First-principles data

Task: estimate the HISS result for ordered MoSe1.5Te0.5 (space group R3m, no. 160).
Answer: computed smallest valence-to-conduction band gap at the same k-point 1.171 eV
In the lab, MoSe1.5Te0.5 (alloy, P63/mmc) shows an optical gap of 1.42 eV (1 layer, photoluminescence peak).

Q: What does HSE06+D3 give for MoSe2 (space group P-6m2) (at 1.5 GPa)?
A: The energy at which optical absorption first reaches 10 per micrometre is 2.171 eV, the R at 589 nm is 37.88 %, the index of refraction at 589 nm is 4.186, the extinction coefficient k at 589 nm is 0.247, the index of refraction at 193 nm is 2.189 and the extinction coefficient k at 193 nm is 2.311.
Measurements on MoSe2 (2H, P63/mmc) at ambient pressure find a refractive index of 4.93 (at 590 nm, Kramers-Kronig reflectivity).

Task: estimate the SevenNet-l3i5 (machine-learned potential) result for Cu3PSe4 (space group Pmn21).
Answer: atomic volume 21.0 A^3/atom
Experimentally, Cu3PSe4 (Pmn21) has a volume of 20.45 Å³/atom (diffraction).

Task: estimate the PET-MAD-S 1.6 (machine-learned potential) result for Ag3SnF7 (space group R3m).
Answer: atomic volume 14.0 A^3/atom

Task: estimate the PBEsol result for NbCo5PtAl (space group Amm2, no. 38).
Answer: density 10.53 g/cm³, mean distance to the closest neighbouring atom 2.491 Å, length of lattice vector a 4.090 Å, b-axis lattice constant 5.302 Å, c-axis length 8.864 Å and ⟨d_NN⟩ (Nb site, 12-fold coordination) 2.588 Å

Task: estimate the HSE06 result for Mg2C3 (space group Pnnm) (-1% biaxial strain in the (001) plane).
Answer: computed smallest valence-to-conduction band gap at the same k-point 3.710 eV, directionally averaged hole effective mass (harmonic mean) 1.187 m_e, ΔE vs. the undeformed cell 1.675 meV per atom and average in-plane stress (tensile positive) -2.082 GPa

Task: estimate the MS1 result for BeZnPb2As4 (space group Ama2, no. 40) (remark: doubtful: it includes the strain energy of another functional's geometry).
Answer: formation energy from the elements -0.04 eV per atom

Q: What does PBEsol give for CaGa2GeO6 (space group R-3, no. 148)?
A: The bulk modulus K is 121 GPa.